Computed values

Formula; Space group; Theory; Remark; Result; measured
Sr2VWO6; I4/m; r2SCAN+U; -; "site magnetic moment (max.) 1.48 μ_B; saturation magnetization 0.00 T"; -
Ba2V3O9; P2_1; r2SCAN; -; "site magnetic moment (max.) 0.69 μ_B; saturation magnetization 0.00 T; energy gain of the FM state over the most stable alternative spin configuration -3 meV per magnetic atom"; -
MnNbO4; I4_1md; PBE+U; -; "site magnetic moment (max.) 3.45 μ_B; saturation magnetization 0.67 T; energy gain of the FM state over the most stable alternative spin configuration 24 meV per magnetic atom"; -
Heusler Co2MnSb; Fm-3m; r2SCAN; -; "site magnetic moment (max.) 3.60 μ_B; saturation magnetization 1.31 T; magnitude of the spin polarization at the Fermi level 100 %; energy gain of the FM state over the most stable alternative spin configuration 210 meV per magnetic atom"; -
La2ScMoO6; P2_1/c; r2SCAN; -; "site magnetic moment (max.) 1.58 μ_B; saturation magnetization 0.00 T; energy gain of the FM state over the most stable alternative spin configuration -14.7 meV per magnetic atom"; -
Cr2ThO4; I4_1/a; HSE06; -; "site magnetic moment (max.) 2.94 μ_B; saturation magnetization 0.00 T; energy gain of the FM state over the most stable alternative spin configuration -231 meV per magnetic atom"; -
V2O3F; Amm2; r2SCAN+U; -; "site magnetic moment (max.) 1.38 μ_B; saturation magnetization 0.56 T; magnitude of the spin polarization at the Fermi level 100 %; energy gain of the FM state over the most stable alternative spin configuration 22 meV per magnetic atom"; -
Ba2CuOsO6; I4/mmm; r2SCAN; -; "site magnetic moment (max.) 0.78 μ_B; saturation magnetization 0.23 T; magnitude of the spin polarization at the Fermi level 70 %; energy gain of the FM state over the most stable alternative spin configuration 5 meV per magnetic atom"; -
Cs2CoMn2Te4; P4_222; r2SCAN+rVV10; -; "site magnetic moment (max.) 4.32 μ_B; saturation magnetization 0.00 T; energy gain of the FM state over the most stable alternative spin configuration -257 meV per magnetic atom"; -
BaMnAsF; P4/nmm; r2SCAN+U; -; "site magnetic moment (max.) 4.29 μ_B; saturation magnetization 0.00 T; energy gain of the FM state over the most stable alternative spin configuration -265.7 meV per magnetic atom"; ordered moment = 3.65 μB (tetragonal ZrCuSiAs-type, for Mn, 4 K, neutron powder diffraction)
WMoF6; Fm-3m; r2SCAN; -; "site magnetic moment (max.) 1.64 μ_B; saturation magnetization 0.00 T; energy gain of the FM state over the most stable alternative spin configuration -211 meV per magnetic atom"; -
EuYbAs; R3m; r2SCAN; -; "site magnetic moment (max.) 6.93 μ_B; saturation magnetization 0.91 T; magnitude of the spin polarization at the Fermi level 90 %; energy gain of the FM state over the most stable alternative spin configuration 14 meV per magnetic atom"; -
EuRh2P2; I4/mmm; r2SCAN; -; "site magnetic moment (max.) 6.83 μ_B; saturation magnetization 0.00 T; magnitude of the spin polarization at the Fermi level 0.0 %; energy gain of the FM state over the most stable alternative spin configuration -25 meV per magnetic atom"; -
K3U4O12; R-3m; r2SCAN+U; the magnetic order is undecided; "site magnetic moment (max.) 0.75 μ_B; saturation magnetization 0.09 T; energy gain of the FM state over the most stable alternative spin configuration 0.0 meV per magnetic atom"; -
Li2FeO3; C2/c; r2SCAN+U; -; "site magnetic moment (max.) 3.25 μ_B; saturation magnetization 0.00 T; energy gain of the FM state over the most stable alternative spin configuration -60.7 meV per magnetic atom"; -
FeZr2O5; Cmcm; PBE; -; "site magnetic moment (max.) 3.27 μ_B; saturation magnetization 0.00 T; energy gain of the FM state over the most stable alternative spin configuration -26 meV per magnetic atom"; -